Calculated properties

According to HSE12, Al3ScInN5 (space group R3m, rhombohedral) ([0001] axis strained uniaxially by +2.4%) has a volume of 12 Å³ per atom. At the PBEsol level, Ba4SeS2Te (space group Pmmm, orthorhombic) (remark: without LO-TO splitting) shows a highest zone-center phonon of 192 cm⁻¹. According to GLLB-SC, zinc-blende BeS (space group F-43m) has a calculated band gap of 5.0 eV. As measured, it has a band gap of 5.5 eV. According to optB88-vdW, AgAlTe2 (space group I-42d) has a volume of 32 Å³ per atom. Measurements on AgAlTe2 (I-42d) find a volume of 29.31 Å³/atom (diffraction). At the PET-OMAD-S (machine-learned potential) level, CuPt2Y (space group I4/mmm, tetragonal) shows a shear modulus (Hill average) of 44.16 GPa, a Young's modulus (Hill average) of 120.7 GPa, an elastic constant C11 of 177.3 GPa, an elastic constant C12 of 137.9 GPa, an elastic constant C13 of 130.0 GPa and an elastic constant C33 of 214.0 GPa. According to SOGGA, Ag5W (space group R32, rhombohedral) (remark: without LO-TO splitting) has a highest zone-center phonon of 190 cm⁻¹. At the TM level, B2 RhGa (space group Pm-3m) shows a density of states within about 0.2 eV of the Fermi level of 0.395 states/eV per atom and a mean Fermi velocity of 4.608 10⁵ m/s. According to DD-r2SCANH, Mg3Zn2O5 (space group R-3m) has a calculated smallest direct gap of 6.265 eV. According to HSE06, Y4O (space group Pm-3m) (on the lattice of La4O) has a calculated band gap of 0.0 eV. According to PBEsol, Na2PdC2 (space group P-3m1) (-3.6% uniaxial strain along [0001]) has a volume of 18 Å³ per atom. According to PBEsol, Sn3Ni2Cu4Sb3 (space group R32, rhombohedral) (under biaxial strain of +1% in the (11-20) plane) (remark: without LO-TO splitting) has a highest zone-center phonon of 238 cm⁻¹. At the PBEsol level, Zn3STe2 (space group P3m1, trigonal) shows a calculated band gap of 0.4 eV. At the PBEsol level, Rh3PdBi8 (space group C2/m, monoclinic) shows a bulk modulus of 61 GPa. According to r2SCAN, AlPS2TeSe (space group P1, triclinic) (superlattice with a 1 + 1 repeat) has a density of 3.368 g/cm³, a mean distance to the nearest neighbour of 2.194 Å, a lattice constant a of 5.842 Å, a lattice constant b of 5.994 Å, a lattice constant c of 6.039 Å and a mean distance from Se to its 2 nearest neighbours of 2.324 Å. According to evGW0@r2SCAN, Ga3AlAs3Sb (space group R3m) has a calculated smallest direct gap of 1.107 eV. At the PET-OMat-S+D3(BJ) (machine-learned potential) level, K2GeH6 (space group P-3m1, trigonal) shows a lowest optical phonon at the zone centre (negative if imaginary) of 112.4 cm⁻¹.